Q: What does r2SCAN+D3(BJ) give for a sheet of CaZnAsCl (R-3m) (1 layer)?
A: The hole mass (harmonic mean over directions) is 0.232 m_e.

Q: What does r²SCAN give for the (100) surface of Y2IrNiAl (Imm2) (8.3 Å film)?
A: The density of states within about 0.2 eV of the Fermi level is 0.807 states/eV per atom.

Q: What does PET-OMat-S (machine-learned potential) give for rhombohedral Sr2Ca2MgIn3 (R3m, no. 160)?
A: The bulk modulus is 29 GPa.

Q: What does GGA-PBEsol give for hexagonal Ru7Co (P-6m2, no. 187)?
A: The net magnetic moment is 0.15 μB per atom.

Q: What does mBEEF give for an Ag-on-Pt substitution in tetragonal MgPt2Ga (P4/mmm, no. 123) (substituted fraction x = 1/16) (remark: doubtful: it includes the strain energy of another functional's geometry)?
A: The substitution energy is 1.70 eV.

Task: estimate the r²SCAN result for a neutral N self-interstitial in tetragonal Mg4Ga2N (I4_1/amd, no. 141) (28 atoms per supercell).
Answer: largest shift of a host atom 0.298 Å

Q: What does GGA-PBEsol give for a film with its surfaces parallel to the (110) planes of MnPt2Al (approx. thickness 12 Å, In instead of the outermost Al)?
A: The net magnetic moment is 1.06 μB per atom.

Q: What does BEEF-vdW give for the (010) monoclinic iridium monosilicide surface (P2_1/c, no. 14) (t_film = 20.5 Å) (remark: doubtful: it includes the strain energy of another functional's geometry)?
A: The surface energy is 2.07 J/m².

Q: What does HSE give for tetragonal barium chromate (I4_1/amd, no. 141)?
A: The formation energy is -2.24 eV per atom.
When BaCrO4 (Pnma) is measured, the formation enthalpy is -1446 kJ/mol.

Task: estimate the mBEEF result for the (100) surface of BaMg2AuAg (I4mm) (4.5 Å film).
Answer: work function 2.96 eV

Task: estimate the GGA-PBEsol result for neutral P on the Ni site in hexagonal YNiP (P6_3/mmc, no. 194) (pure-element reservoirs, 36-atom supercell).
Answer: formation energy 1.14 eV

Q: What does CAM-B3LYP give for Cu10In5B5Se18Br2 (P1) (middle pair)?
A: The computed widest gap near the Fermi level is 3.773 eV and the computed gap between filled and empty levels is 3.773 eV.

Q: What does GGA-PBEsol give for cubic PtInGa (F-43m, no. 216)?
A: The volume is 19.5 Å³ per atom.

Q: What does MACE-MPA-0 (machine-learned potential) give for tetragonal CaPbTeS (P4/mmm, no. 123)?
A: The volume is 30.3 Å³ per atom.

Q: What does GGA-PBEsol give for a S-on-F substitution in rhombohedral copper(III) fluoride (R-3c, no. 167) (substituted fraction x = 1/24) (remark: doubtful: the moment doesn't fit the electron count, so bands are partly filled on this k-mesh)?
A: The net spin moment of the cell is 0.713 μB and the largest spin moment on one atom is 0.572 μB.

Q: What does HSE give for the (110) tetragonal ordered Zr0.5Ti0.5Fe surface (P4/mmm, no. 123) (t_film = 8.5 Å) (remark: doubtful: it includes the strain energy of another functional's geometry)?
A: The surface energy is 2.81 J/m².